With G0W0@r2SCAN, we obtain for Y₄As₃ [R3̄m] a hot-electron lifetime at 2 eV (G0W0) of 3.6 fs, a hot-electron inelastic mean free path at 2 eV calculated with G0W0 of 1.3 nm, a hot-electron inelastic mean free path at 5 eV calculated with G0W0 of 0.5 nm, a G0W0 hole lifetime at 2 eV of 11.4 fs and a hole IMFP at 2 eV (G0W0) of 2.66 nm. With r2SCAN+rVV10, we obtain for the (101̄0) surface of Ca(OH)I [P6₃mc] an IP of 5.9 eV. With r2SCAN+rVV10, we obtain for ErBiCl6 [Amm2] a formation energy per atom of -2.0 eV per atom. With r2SCAN+rVV10, we obtain for L12 ScIn₃ a cell volume per atom of 22 Å³ per atom. Experimentally, it has a volume of 22.18 Å³/atom (diffraction).